Computed values

GeV₃O₉ [#130] by r2SCAN+U -> maximum local magnetic moment 0.67 μ_B, magnetic polarization J 0.00 T, energy of the lowest non-ferromagnetic order relative to the ferromagnetic state -2 meV per magnetic atom
VIn₂O₅ [#62] by DFT-r2SCAN (remark: the magnetic order is undecided) -> maximum local magnetic moment 0.77 μ_B, magnetic polarization J 0.12 T, energy of the lowest non-ferromagnetic order relative to the ferromagnetic state 4 meV per magnetic atom
Mn₅O₈ [#12] by r2SCAN+rVV10 -> maximum local magnetic moment 3.94 μ_B, magnetic polarization J 0.00 T, energy of the lowest non-ferromagnetic order relative to the ferromagnetic state -46 meV per magnetic atom [observed: ordered moment = 2.4 μB (for Mn, 9 K, neutron powder diffraction)]
Ca2MgIr2 [Immm] by DFT-r2SCAN (remark: the magnetic order is undecided) -> maximum local magnetic moment 0.27 μ_B, magnetic polarization J 0.06 T, magnitude of the spin polarisation of the Fermi-level density of states 24 %, energy of the lowest non-ferromagnetic order relative to the ferromagnetic state 1 meV per magnetic atom
InZr₂Sc [#123] by DFT-r2SCAN -> maximum local magnetic moment 0.40 μ_B, magnetic polarization J 0.00 T, magnitude of the spin polarisation of the Fermi-level density of states 0.00 %, energy of the lowest non-ferromagnetic order relative to the ferromagnetic state -10 meV per magnetic atom
BiBa₃O [#194] by DFT-r2SCAN (remark: the magnetic order is undecided) -> maximum local magnetic moment 0.04 μ_B, magnetic polarization J 0.05 T, magnitude of the spin polarisation of the Fermi-level density of states 40 %
NiMn₂ [#62] by DFT-r2SCAN -> maximum local magnetic moment 3.70 μ_B, magnetic polarization J 0.00 T, magnitude of the spin polarisation of the Fermi-level density of states 0.00 %, energy of the lowest non-ferromagnetic order relative to the ferromagnetic state -59 meV per magnetic atom
Ga₄FeCuO₈ [#119] by r2SCAN+U (remark: the magnetic order is undecided) -> maximum local magnetic moment 3.50 μ_B, magnetic polarization J 0.40 T, magnitude of the spin polarisation of the Fermi-level density of states 100 %
Ni₂K₃O₄ [#63] by r2SCAN+U (remark: the magnetic order is undecided) -> maximum local magnetic moment 0.76 μ_B, magnetic polarization J 0.08 T, energy of the lowest non-ferromagnetic order relative to the ferromagnetic state 0.0 meV per magnetic atom
Fe₅Mn₅Si₆ [#38] by DFT-r2SCAN -> maximum local magnetic moment 3.23 μ_B, magnetic polarization J 1.48 T, magnitude of the spin polarisation of the Fermi-level density of states 45 %, energy of the lowest non-ferromagnetic order relative to the ferromagnetic state 20 meV per magnetic atom
Ti4Ni3Ga [R-3m] by DFT-r2SCAN (remark: the magnetic order is undecided) -> maximum local magnetic moment 0.72 μ_B, magnetic polarization J 0.00 T, magnitude of the spin polarisation of the Fermi-level density of states 0.00 %, energy of the lowest non-ferromagnetic order relative to the ferromagnetic state -5 meV per magnetic atom
CaNiGe2O6 [C2/c] by r2SCAN+U -> maximum local magnetic moment 1.72 μ_B, magnetic polarization J 0.00 T, energy of the lowest non-ferromagnetic order relative to the ferromagnetic state -3 meV per magnetic atom [observed: ordered moment = 2.09 μB (for Ni, 1.4 K, neutron powder diffraction)]